First-principles data

According to PET-OMat-S (machine-learned potential), Ce3Co2Zn2 (C2/m) has a volume per atom of 21 Å^3/atom.

At the DFT (PBEsol) level, SrCa2Te3 (C2/c) shows a volume per atom of 33 Å^3/atom.

According to r2SCAN meta-GGA, MgBeHg4S6 (Cm) has a volume per atom of 23 Å^3/atom.

According to PET-OMat-S (machine-learned potential), Cu6CoNi (P-6m2) has a volume per atom of 12 Å^3/atom.

According to DFT (PBEsol), half-Heusler TiPtGe (F-43m) has a volume per atom of 17 Å^3/atom.

According to DFT (PBEsol), triclinic BaSrH₂Br₄ (P1) (P1 order with 67% unlike pairs) has a volume per atom of 27 Å^3/atom.

According to r2SCAN meta-GGA, triclinic Mg₃Zn₃S₅Se (P1) (+2.4% uniaxial strain along [100]) has a volume per atom of 22 Å^3/atom.

At the MACE-MPA-0+D3(BJ) (machine-learned potential) level, B1 YN shows a volume per atom of 15 Å^3/atom. In experiments on YN (Fm-3m), the volume is 14.65 Å³/atom (diffraction).

According to rVV10, tetragonal CSe₂ (P4₂/mnm) (started as P42/mnm) has a volume per atom of 29 Å^3/atom.

At the rVV10 level, 3R-TaSe₂ (at 2 GPa) shows a volume per atom of 22 Å^3/atom. When TaSe2 (P63/mmc) at ambient pressure is measured, the volume is 21.67 Å³/atom (diffraction).

According to DFT (PBEsol), trigonal La₂NOCl (P3m1) has a volume per atom of 20 Å^3/atom.

At the HSE12 level, tetragonal SmAsO₄ (I4₁/a) (+0.8% biaxial strain in the (001) plane) shows a volume per atom of 12 Å^3/atom.

According to DFT (PBEsol), orthorhombic Au₂Cu (Cmcm) has a volume per atom of 15 Å^3/atom.

According to PBE0, tetragonal MgZrF₆ (P4/mmm) has a volume per atom of 17 Å^3/atom.

At the DFT-LDA level, monoclinic C₂₀H₁₈ (C2) shows a volume per atom of 8 Å^3/atom. Experiment gives it a volume of 9.16 Å³/atom (130 K, diffraction).

According to PET-MAD-S 1.6 (machine-learned potential), CsRbH2 (P4/mmm) (+2.4% biaxial strain in the (110) plane) has a volume per atom of 27 Å^3/atom.

At the PET-OMat-S (machine-learned potential) level, rhombohedral Fe₃Si₂ (R3̄m) (-2.25% biaxial strain in the (0001) plane) shows a volume per atom of 12 Å^3/atom.

At the DFT (PBEsol) level, tetragonal Mg₂CdZn₂Se₅ (I4̄m2) shows a volume per atom of 25 Å^3/atom.

At the AM05 level, Pb3CdSnS5 (R3m) shows a volume per atom of 25 Å^3/atom.

According to r2SCAN+rVV10, trigonal Pb₅SnS₅Te (P3m1) (-1.5% biaxial strain in the (0001) plane) has a volume per atom of 28 Å^3/atom.

At the PET-OMat-S (machine-learned potential) level, monoclinic YSc₂Al₂N₅ (C2/m) (+1% biaxial strain in the (001) plane) shows a volume per atom of 11 Å^3/atom.

According to HSE06 hybrid DFT, triclinic ordered HgAs₀.₇₅P₁.₂₅ (P1) has a volume per atom of 25 Å^3/atom.

According to DFT (PBEsol), monoclinic In₂Ti₂O₇ (C2/m) has a volume per atom of 14 Å^3/atom.

According to r2SCAN meta-GGA, Pt4AuZn3 (I4/mmm) has a volume per atom of 15 Å^3/atom.